crystal & symmetry & case & theory & remark & result & measured \\
\hline
La$_{2}$RuAlO$_{6}$ & Fm-3m & - & LDA & - & mean density of states in a window of roughly ±0.2 eV centred on E$_{F}$ 0.412 states/eV per atom; highest spin moment of any atom 0.000 Bohr magnetons & - \\
ScGe$_{2}$TaO$_{6}$ & Fm-3m & at 1.5 GPa & r²SCAN & - & a 7.994 Å; crystal density 6.074 g/cm^3; average nearest-neighbour interatomic distance 2.141 Å; shortest O–X distance (X in the first shell) 1.960 Å; distance from O to its farthest first-shell neighbor 2.038 Å; dilatation ΔV/V -0.830 % & - \\
Co$_{4}$B$_{3}$ & C2/c & - & LDA & - & mean density of states in a window of roughly ±0.4 eV centred on E$_{F}$ 1.023 states/eV per atom; spin polarisation in the vicinity of the Fermi level -8.99 %; highest spin moment of any atom 0.133 Bohr magnetons & - \\
Zr$_{5}$Al$_{2}$C$_{3}$ & R-3m & - & PET-MAD-S 1.6 (machine-learned potential) & - & isotropic shear modulus μ (Hill approximation) 98.89 GPa; VRH-averaged elastic modulus E 235.9 GPa & - \\
InBN$_{2}$ & P-6m2 & - & PET-OMAD-S (machine-learned potential) & - & atomic volume 11.5 Å³/atom & - \\
CoPdGeSi & Pm & - & PBE & - & E$_{f}$ -0.38 eV per atom & - \\
MgCu2-type ScAl$_{2}$ & - & - & PBE & without LO-TO splitting & highest-frequency Γ mode without LO–TO splitting 458 cm-1 & - \\
HfZr$_{2}$SiO$_{8}$ & Pm & - & PBEsol & - & atomic volume 11.4 Å³/atom & - \\
AlB$_{4}$N$_{4}$As & Cm & - & rev-vdW-DF2 & - & atomic volume 12.0 Å³/atom & - \\
ordered Mg$_{0.5}$Cd$_{0.5}$Se$_{0.5}$Te$_{0.5}$ & Pmm2 & on the lattice of MgZnSeTe & PBEsol & - & wavenumber of the lowest-lying optical phonon at the Brillouin zone centre (negative if imaginary) 15.77 cm-1 & - \\
Cu$_{2}$ZnSnS$_{4}$ & I-4 & - & SCAN & doubtful: it includes the strain energy of another functional's geometry & E$_{f}$ -0.56 eV per atom & formation enthalpy -467.6 kJ/mol \\
PtGe & P6$_{3}$mc & - & PBEsol & - & mean density of states in a window of roughly ±0.2 eV centred on E$_{F}$ 0.419 states/eV per atom; Fermi-surface average of v$_{F}$ 3.911 10⁵ m/s; energy difference ΔE with respect to the Pnma phase 293.0 meV/atom & - \\
ordered Ta$_{0.5}$Nb$_{0.5}$C & R-3m & - & RPBE & doubtful: it includes the strain energy of another functional's geometry & E − E(P3m1 ordering) -2.051 meV/atom & - \\
Al$_{3}$P$_{2}$As & P3m1 & - & PBEsol & - & electron effective mass 0.32 m0 & - \\
cubic SrSnO$_{3}$ & Pm-3m & - & r²SCAN & - & atomic volume 13.5 Å³/atom & SrSnO3 (Pnma): volume 13.13 Å³/atom (diffraction) \\
cubic BaTiO$_{3}$ & Pm-3m & - & HSE06 & - & calculated E$_{g}$^dir 3.229 eV & band gap 3.41 eV (thermal gap from high-temperature equilibrium conductivity (above 600 C), conductivity minimum vs PO2) \\
MgZnSiO4 & Imma & +1.6% biaxial strain in the (001) plane & PBEsol & - & distance from Zn to its farthest first-shell neighbor 2.132 Å; lattice strain Δd/d$_{0}$ of the (001) planes -1.766 % & - \\
Cd$_{3}$SeTe$_{2}$ & I-4m2 & - & PBEsol & - & a 4.507 Å; c-axis length 18.98 Å; crystal density 5.782 g/cm^3; average nearest-neighbour interatomic distance 2.734 Å; shortest Te–X distance (X in the first shell) 2.796 Å; distance from Te to its farthest first-shell neighbor 2.798 Å & - \\
GaN & - & - & HSE06 & - & calculated E$_{g}$^dir 2.982 eV & band gap 3.4 eV (hexagonal) \\
TaNbAl6 & C2/m & - & LDA & - & E$_{f}$ -0.38 eV per atom & - \\
MnCoB2 & Pmn21 & - & MS2 & - & mean density of states in a window of roughly ±0.2 eV centred on E$_{F}$ 0.429 states/eV per atom; spin polarisation in the vicinity of the Fermi level -42.01 %; highest spin moment of any atom 1.931 Bohr magnetons & - \\
ordered Ba$_{0.75}$Sr$_{0.25}$SnO$_{3}$ & Pmm2 & -2.4% uniaxial strain along [100] & MACE-MPA-0 (machine-learned potential) & - & elastic strain energy 5.567 meV/atom; uniaxial stress σ (positive in tension) -5.212 GPa & - \\
InGaSe2 & P-6m2 & - & PBE+D3(BJ) & - & crystal density 5.320 g/cm^3; average nearest-neighbour interatomic distance 2.557 Å; a 3.899 Å; c-axis length 16.24 Å; average distance from the Se site to its 3 nearest neighbors 2.573 Å & - \\
Pt$_{2}$Al$_{3}$ & P-3m1 & -0.8% biaxial strain in the (0001) plane & MACE-MPA-0 (machine-learned potential) & - & atomic volume 16.0 Å³/atom & - \\